Simulation summary

## ordered CdSe₀.₅Te₀.₅ (space group P3m1), +1.6% biaxial strain in the (0001) plane
bond-order (force field) results
remark: without LO-TO splitting
ω_max(Γ): 210 cm⁻¹

## rock-salt LaTe (space group Fm-3m)
PET-MAD-S 1.6 (machine-learned potential) results
elastic stiffness c11: 142.0 GPa
elastic stiffness c12: 17.77 GPa
elastic stiffness c44: -0.48 GPa

## beta-Si3N4 (space group P63/m), +1.6% biaxial strain in the (0001) plane
PBEsol results
remark: without LO-TO splitting
ω_max(Γ): 1012 cm⁻¹
expt.: unstrained Si3N4 (P63/m): highest zone-centre phonon = 1047 cm⁻¹ (Raman)

## Sr₂NiWO₆ (space group P4/mbm)
LDA results
remark: doubtful: the average over energy may be far from the value at the Fermi level itself, and can even change the other way
electronic density of states near the Fermi level (within about 0.4 eV): 0.319 states/eV per atom

## ScBiO₃ (space group Cc), -3.6% biaxial strain in the (100) plane
HSE03 results
calculated Eg: 3.3 eV

## La₂Y₂Si₃ (space group P-6m2), at 4.5 GPa
r2SCAN results
change in cell volume: -7.398 %

## K₂Se (space group Fm-3m), on the lattice of K2Te
GW (G0W0@PBEsol) results
calculated lowest direct band-gap energy E_dir: 3.106 eV

## β-Ca₃Al₂N₄
PET-OMat-S (machine-learned potential) results
atomic volume: 14 Å³ per atom
expt.: volume = 13.42 Å³/atom (293 K, diffraction)

## HfCoNiSi2 (space group I-4m2), +1% uniaxial strain along [110]
PBEsol results
total magnetic moment per atom: 0.1 μB/atom

## SiGe (space group P3m1)
PW91 results
formation energy: 0.0 eV atom⁻¹

## W₆Ag (space group Fmmm)
EAM (force field) results
lowest q = 0 optical phonon frequency ν_opt (minus sign if imaginary): 41.27 cm⁻¹

## MgInGe (space group F-43m)
PBE results
remark: without LO-TO splitting
ω_max(Γ): 180 cm⁻¹

## Na₃ScCl₆ (space group P2₁/c), -1.6% biaxial strain in the (001) plane
PBE results
unit cell dimension a: 6.676 Å
b-axis length: 7.091 Å
unit-cell edge length c: 12.26 Å
mass per unit volume: 2.241 g/cm³
average nearest-neighbor distance: 2.587 Å
minimum distance from Cl to its nearest neighbors: 2.481 Å

## cubic Na₃SbSe₄, -1.2% biaxial strain in the (001) plane
PBE results
mass per unit volume: 3.954 g/cm³
average nearest-neighbor distance: 2.733 Å
minimum distance from Sb to its nearest neighbors: 2.519 Å
maximum first-shell bond length around antimony: 2.519 Å
εzz (z normal to the (001) plane): 1.114 %

## NiAs-type PtBi (space group P63/mmc)
optB88-vdW results
remark: doubtful
electronic density of states near the Fermi level (within about 0.2 eV): 0.530 states/eV per atom

## Mn6IrPt (space group P-6m2)
vdW-DF-C09 results
electronic density of states at the Fermi level N(EF): 0.764 states/eV per atom

## Mg2Cd2Se3Te (space group P3m1), +1.2% biaxial strain in the (0001) plane
PBE results
εzz (z normal to the (0001) plane): -0.995 %

## Cu₆PdSn (space group P4/mmm)
PBE results
atomic volume: 14 Å³ per atom

## ordered Sn₀.₅Ge₀.₅S₀.₂₅Se₀.₇₅, two-dimensional structure, +1% biaxial strain in its plane
rev-vdW-DF2 results
calculated Eg: 0.9 eV

## WSe3 (space group P4/ncc)
PBE+D3(BJ) results
atomic volume: 28 Å³ per atom

## LuBiAl₂O₆ (space group R3), +2.4% biaxial strain in the (0001) plane
mBJ results
harmonic average of the effective mass of holes over crystal directions: 1.764 m_e

## ThCo3 (space group R-3m), +0.5% biaxial strain in the (0001) plane
PBEsol results
electronic density of states near the Fermi level (within about 0.4 eV): 1.462 states/eV per atom
near-EF spin polarization: -14.09 %
highest spin magnetic moment among all atomic sites: 0.570 μ_B
E(ε) − E(0): 0.720 meV atom⁻¹
average in-plane stress (tensile positive): 1.491 GPa

## ordered In₀.₅Ga₀.₂₅Al₀.₂₅Sb₀.₂₅As₀.₇₅ (space group Pmm2), +1% uniaxial strain along [010]
GW (G0W0@PBE) results
calculated Eg: 0.7 eV

## Pb₃S₂Se (space group P-3m1)
PBEsol results
GH: 32.11 GPa
E_Hill: 81.32 GPa
elastic stiffness c11: 98.96 GPa
elastic stiffness c12: 30.03 GPa
elastic stiffness c13: 45.31 GPa
elastic stiffness c33: 82.98 GPa

## Mn₃HgSTe₃ (space group P3m1), on the lattice of Mg3HgSTe3
PBEsol results
remark: doubtful
electronic density of states near the Fermi level (within about 0.2 eV): 0.202 states/eV per atom
near-EF spin polarization: -31.12 %

## Sn₃ZnSeTe₃ (space group R3m)
PBE results
mass per unit volume: 4.638 g/cm³
average nearest-neighbor distance: 2.835 Å
unit cell dimension a: 4.286 Å
unit-cell edge length c: 59.64 Å
mean distance between the tin site and the 4 closest atoms: 3.172 Å

## anti-K2NiF4-type Ca₄As₂O
PET-OMat-S (machine-learned potential) results
GH: 41.14 GPa
E_Hill: 99.49 GPa
elastic stiffness c11: 121.7 GPa
elastic stiffness c12: 24.00 GPa
elastic stiffness c13: 28.89 GPa
elastic stiffness c33: 106.3 GPa

## ordered Ga₀.₅Al₀.₅N (space group P3m1)
PET-OMat-S+D3(BJ) (machine-learned potential) results
atomic volume: 11 Å³ per atom

## Cd3Hg2S3Se2 (space group R3m)
Stillinger-Weber (force field) results
bulk modulus: 59 GPa

## cubic perovskite LaNiO₃, at 2 GPa
PBE results
atomic volume: 11 Å³ per atom
expt.: LaNiO3 (R-3c) at ambient pressure: volume = 11.25 Å³/atom (diffraction)

## Pb₃ZrTi₂O₉ (space group Pmm2), +3% biaxial strain in the (010) plane
vdW-DF-C09 results
atomic volume: 14 Å³ per atom

## ordered Al₀.₅Ga₀.₅P₀.₇₅As₀.₂₅ (space group Pm), +1.6% uniaxial strain along [100], other dimensions held
r²SCAN+D4 results
electron effective mass: 0.27 m_e